Calculated properties

[r²SCAN] GeC3O8 in C2, No. 5: effective mass of electrons = 0.87 mₑ
[vdW-DF-cx] SnOsSe in Pmn21, No. 31 (remark: doubtful): orientationally averaged effective hole mass (harmonic average) = 1.371 mₑ
[r²SCAN] cubic LaAlO3 in Pm-3m, -0.8% uniaxial strain along [111]: E(ε) − E(0) = 0.964 meV atom⁻¹, stress along the uniaxial loading direction (positive for tension) = -3.279 GPa
[RPBE] TiSrLiH6 in F-43m, No. 216, [111] axis strained uniaxially by -2%: calculated energy gap = 0.00 eV
[PET-OMat-S+D3(BJ) (machine-learned potential)] InScN2 in P4/mmm, No. 123 (remark: without LO-TO splitting): maximum zone-center phonon frequency (no LO-TO splitting) = 520 cm⁻¹
[r²SCAN] CoAuSi4 in R-3m, +1.6% biaxial strain in the (10-10) plane: DOS near E_F (about ±0.2 eV) = 0.352 states/eV per atom
[PBE] VZrSiGe in Pmm2, No. 25, +1.2% (001) biaxial strain: volume = 16.7 Å3/atom
[MACE-MPA-0 (machine-learned potential)] In2Cu3Ni3 in R-3m, No. 166: formation energy per atom = -0.01 eV atom⁻¹
[PBE] cubic perovskite BZO, +2.4% equibiaxial strain in (110), other strain components zero: calculated lowest direct bandgap = 3.183 eV [measured: unstrained BaZrO3 (cubic perovskite, Pm-3m): smallest direct gap = 4.89 eV (UV-visible transmittance)]
[PBEsol] Ti2N in R-3m: volume = 12.2 Å3/atom [measured: Ti2N (I41/amd): volume = 12.58 Å³/atom (diffraction)]
[PBEsol] ZnCdS2 in P3m1, No. 156 (remark: without LO-TO splitting): maximum zone-center phonon frequency (no LO-TO splitting) = 326 cm⁻¹
[r²SCAN] Be4CdS3Se2 in R3m, No. 160: volume = 17.6 Å3/atom
[PBE] MgZn5O6 in P31m: volume = 12.3 Å3/atom
[HSE06] Cr3CoS4Br4, sheet, +2.4% uniaxial strain along a shortest lattice vector, other dimensions held: net magnetization = 0.75 Bohr magnetons per atom
[r²SCAN] NbZrPb2O6 in P4mm, No. 99, -1.2% (001) biaxial strain: lattice strain perpendicular to the (001) planes = 1.571 %
[rSCAN] anti-ThCr2Si2-type Er2BiO2 in I4/mmm, at 4 GPa: spin polarization near E_F = -94.76 %, maximum site-projected spin moment = 2.771 Bohr magnetons
[r²SCAN] Zr3VO8 in Pm-3m: volume = 10.5 Å3/atom
[PBEsol] TiZrSr2O6 in Fm-3m, No. 225: formation energy per atom = -3.31 eV atom⁻¹
[PBE] BaGd in Pm-3m, -1% biaxial strain in the (001) plane (remark: doubtful): DOS near E_F (about ±0.2 eV) = 2.391 states/eV per atom, spin polarization near E_F = -34.25 %
[PBEsol] GeSi7 in Amm2, -0.5% uniaxial strain along [001]: lattice parameter a = 3.877 angstrom, unit-cell edge length b = 7.746 angstrom, cell length c = 10.87 angstrom, mass per unit volume = 2.740 g cm⁻³, average nearest-neighbor distance = 2.358 angstrom, distance from germanium to the closest atom in its first coordination shell = 2.386 angstrom
[PBE0@PBE] AlGa3O6 in Cm, No. 8, +1% (100) biaxial strain: calculated lowest direct bandgap = 4.866 eV [measured: Al0.5Ga1.5O3 (alloy, monoclinic beta, C2/m): band gap = 5.15 eV (film, XPS energy loss onset)]
[PBE] CrZrCN in P4/mmm: DOS near E_F (about ±0.2 eV) = 0.450 states/eV per atom, average v_F = 4.006 10⁵ m/s, spin polarization near E_F = 43.97 %, maximum site-projected spin moment = 2.176 Bohr magnetons
[PBE] ZrTiO4 in P-4m2, No. 115: volume = 10.9 Å3/atom
[PBEsol] Au3Ag2Sn in C2/m, -1.2% biaxial strain in the (001) plane: volume = 17.6 Å3/atom